compound, space group, case, method, remark, ionization potential [eV], expt.
diamond (C), -, "(111) surface, H-terminated 8.2 Å slab", optB88-vdW, -, 3.77, -
trigonal InGaAlAs3(11-20) slab, P3m1, 4.1 Å thick film, HSE06@PBE, -, 5.68, -
scrutinyite-type SnO2(100) slab, -, 4.8 Å thick film, DFT (PBE), -, 7.86, "SnO2 (rutile, P42/mnm): ionisation energy 8.5 eV"
Mg2SnSiN4, I-4, "(100) surface, 4.7 Å film", WC, -, 4.30, -
LaCu2InO4, C2/m, "(010) surface, 7.3 Å film", DFT (r2SCAN), -, 4.23, -
rhombohedral GaF3(10-10) slab, R-3c, 7.2 Å thick film, HSE06@PBE, -, 11.45, -
BP, -, sheet, hybrid DFT (HSE06), -, 5.41, -
ordered AlTe0.5Se0.5, -, ultrathin sheet, HSEsol, doubtful, 5.86, -
ZrTiO4, P2/c, "(001) surface, 10.3 Å film", DFT (PBE), -, 6.19, -
diamond-cubic Ge, Fd-3m, "(111) surface, 16.6 Å film, hydrogen-capped", DFT (PBE), -, 4.39, -
MgCdSTe, P3m1, "(11-20) surface, 8.6 Å film", PBEsol+D3(BJ), -, 5.92, -
rhombohedral InSbSe3, R3m, "ultrathin sheet, layer count 2", r²SCAN+D4, doubtful, 6.04, -
trigonal Al3BiAsSb(11-20) slab, P3m1, 4.3 Å thick film, DFT (LDA), -, 5.34, -
monoclinic Na2Ag3Cl5(010) slab, C2/m, 5.9 Å thick film, PBE+D3, -, 5.11, -
HfSSe, -, "neutral Hf vacancy (next to 1 S and 5 Se) in a sheet, 27-atom cell", DFT (LDA), doubtful, 6.12, -
In2TeSe, Cm, "sheet, 1 layer", HSE06@PBE, doubtful, 6.00, -
AlGa3As4, Cm, "(010) surface, 7.9 Å film", DFT (LDA), -, 5.48, -
monoclinic SnPtS2Se2, Pm, "ultrathin sheet, 1-layer", HSE06@PBE, doubtful, 5.91, -
monoclinic Bi3SbSe3Te3(010) slab, Cm, 8.5 Å thick film, DFT (PBE), -, 4.54, -
monoclinic Na2ZnSnO4(010) slab, C2/m, 4.7 Å thick film, PBEsol+D3, -, 3.86, -
orthorhombic tridymite (SiO2), C222_1, "(110) surface, 13.2 Å thick film", DFT (LDA), -, 6.81, SiO2 (amorphous): ionisation energy 9.4 eV
InGaN2, P3m1, "(11-20) surface, 10.0 Å film", HSE06@PBE, -, 6.02, -
hexagonal La2O3(001) slab, P-3m1, 12.1 Å thick film, hybrid DFT (HSE06), -, 6.43, -
4H-SnS2, P63mc, "sheet, 5 layers", rSCAN, doubtful, 6.93, "SnS2 (P-3m1): ionisation energy 6.44 eV (single crystal, 300 K, slight surface contamination, possible band bending, XPS)"
monoclinic ordered Cd0.2Hg0.4Zn0.4Te(010) slab, Cm, 6.6 Å thick film, DFT (LDA), -, 5.21, -
trigonal Hg3SeTe2(11-20) slab, P3m1, 9.1 Å thick film, DFT (LDA), -, 5.23, -
vacancy-ordered double perovskite Rb2TiCl6(111) slab, -, 5.9 Å thick film, WC, -, 6.65, -
B1 SrS(110) slab, -, 12.8 Å thick film, DFT (LDA), -, 3.85, -
orthorhombic WO2F2, Cmcm, "ultrathin sheet, layer count 2", rev-vdW-DF2, -, 9.00, -
orthorhombic Li4AlTaO6(010) slab, Amm2, 5.2 Å thick film, HSE06@PBE, -, 6.42, -
rhombohedral ordered AlP0.5As0.5(11-20) slab, R3m, 4.0 Å thick film, HSE06@PBE, -, 6.29, -
rhombohedral CrF3(10-10) slab, R-3c, 7.1 Å thick film, AM05, -, 6.14, -